Simulation summary

rutile O2Sn (space group P4_2/mnm) by HSE06 hybrid DFT → calculated electronic band gap 2.9 eV; vs experiment: band gap = 3.5 eV (approximate)
BiMgZr (space group P4/nmm) by r2SCAN meta-GGA → calculated electronic band gap 0.0 eV
Lu11Sn10 (space group I4/mmm) by r2SCAN meta-GGA → calculated electronic band gap 0.0 eV
AgHg2InSe4 (space group Cm) by r2SCAN meta-GGA → calculated electronic band gap 0.0 eV
KBe2(BO3)F2 (space group R-3c) by HSE06 hybrid DFT → calculated electronic band gap 8.1 eV; vs experiment: KBe2(BO3)F2 (R32): optical gap = 8.43 eV (UV absorption edge)
AlCdNO (space group Pmc2_1) by r2SCAN meta-GGA → calculated electronic band gap 0.0 eV
CuPt-ordered AsGa2P (space group R3m) by G0W0 with spin-orbit coupling → calculated electronic band gap 2.0 eV; vs experiment: GaP0.5As0.5 (alloy, F-43m): band gap = 2.05 eV
AgInTe4Zn2 (space group I-4) by HSE06+D3 → calculated electronic band gap 1.5 eV
B4BaO7 (space group Pnma) by HSE06 hybrid DFT → calculated electronic band gap 8.4 eV
Ba3Lu4O9 (space group R3) by HSE06 hybrid DFT → calculated electronic band gap 5.0 eV; vs experiment: band gap = 5.64 eV (powder, diffuse reflectance)
CaO3Zr (space group R3c) by HSE06 hybrid DFT → calculated electronic band gap 6.1 eV
MnSc4Se7 (space group Cm) by HSE06 hybrid DFT → calculated electronic band gap 1.0 eV
chalcopyrite AgAlTe2 by HSE06 with spin-orbit coupling → calculated electronic band gap 1.9 eV; vs experiment: band gap = 2.27 eV (300 K, room-temperature measurement quoted from Tell et al.)
fluoborite (BF3Mg3O3) by DD-r2SCANH → calculated electronic band gap 10.6 eV
Sc2Zr5O13 (space group R3) by HSE06 hybrid DFT → calculated electronic band gap 5.6 eV
Ge7Si9 (space group P1) by HSE06 hybrid DFT → calculated electronic band gap 1.1 eV
AsPSnZn (space group I2_12_12_1) by G0W0 with spin-orbit coupling → calculated electronic band gap 1.1 eV
CdI4Sn (space group P2/m) by HSE06+D3 → calculated electronic band gap 2.2 eV
scheelite-type GeHfO4 by PBE0 → calculated electronic band gap 7.0 eV
AgORb (space group I4/mmm) by DD-r2SCANH with spin-orbit coupling → calculated electronic band gap 4.0 eV
Gd2O12W3 (space group Pbcn) by HSE06 hybrid DFT → calculated electronic band gap 6.2 eV
FeHfI6 (space group P-31c) by HSE06 hybrid DFT → calculated electronic band gap 2.8 eV
zinc-blende BePo (space group F-43m) by HSE06 hybrid DFT → calculated electronic band gap 2.2 eV
wurtzite AsTl by r2SCAN meta-GGA → calculated electronic band gap 0.0 eV
CdCu2Se3SnTe (space group Cm) by HSE06 hybrid DFT → calculated electronic band gap 0.6 eV
Bi2CaO9Ta2 (space group I4/mmm), start: r²SCAN by GW (G₀W₀@r2SCAN) → calculated electronic band gap 3.7 eV
Co13Ir2 (space group P-1) by r2SCAN meta-GGA → calculated electronic band gap 0.0 eV
CuIn3Sb2Te2 (space group Fmm2) by r2SCANh → calculated electronic band gap 0.6 eV
RaMgCrF7 (space group P21/c) by r2SCAN+U → calculated electronic band gap 4.1 eV
BeO3Zn2 (space group Imm2) by DD-r2SCANH with spin-orbit coupling → calculated electronic band gap 4.8 eV
FeGeSi30 (space group P1) by HSE06 hybrid DFT → calculated electronic band gap 1.2 eV
Bi2NiO6 (space group P4_2/mnm) by HSE06 hybrid DFT → calculated electronic band gap 0.8 eV